Calculated properties

blue gold (In2Au)
functional: r2SCAN+D4
cell volume per atom: 23.4 Å³ per atom
experimental value: volume 22.91 Å³/atom (diffraction)

antifluorite Li2Te
functional: r2SCAN+D3(BJ)
cell volume per atom: 22.4 Å³ per atom
experimental value: volume 22.93 Å³/atom (diffraction)

Sn6PAs3 (R-3m)
functional: DFT-r2SCAN
cell volume per atom: 30.1 Å³ per atom

Sb4Te3Se3 (Cm)
functional: PET-OMAD-S (machine-learned potential)
cell volume per atom: 28.9 Å³ per atom

rock-salt ScN (Fm-3m)
functional: DFT-PBE
cell volume per atom: 11.5 Å³ per atom
experimental value: volume 10.94 Å³/atom (diffraction)

RuSe2 (ruthenium selenide) (Pnnm), uniaxial strain ∥ [010]: -1.6%
functional: CHGNet 0.3.0 (machine-learned potential)
cell volume per atom: 18.9 Å³ per atom
experimental value: unstrained RuSe2 (Pa-3): volume 17.41 Å³/atom (diffraction)

villiaumite (NaF), (001) plane strained biaxially by -2%
functional: DFT-r2SCAN
cell volume per atom: 11.6 Å³ per atom
experimental value: unstrained NaF (Fm-3m): volume 12.44 Å³/atom (303 K, diffraction)

ScAl3O6 (Cm), +1% biaxial strain in the (100) plane
functional: rigid-ion Morse (force field)
cell volume per atom: 10.0 Å³ per atom

GaTaAs2Br2 (Pm), at 0.5 GPa
functional: PET-MAD-S 1.6+D3(BJ) (machine-learned potential)
cell volume per atom: 23.1 Å³ per atom

Sn2PbZrO6 (tin lead zirconium oxide) (Fm-3m)
functional: DFT-PBEsol
cell volume per atom: 14.5 Å³ per atom

Au2Ni3Sn2 (Cm), -2.4% uniaxial strain along [010]
functional: DFT-PBE
cell volume per atom: 16.9 Å³ per atom

Pb2ZrTiO6 (lead zirconium titanium oxide) (P4/mmm)
functional: DFT-PBE
cell volume per atom: 13.6 Å³ per atom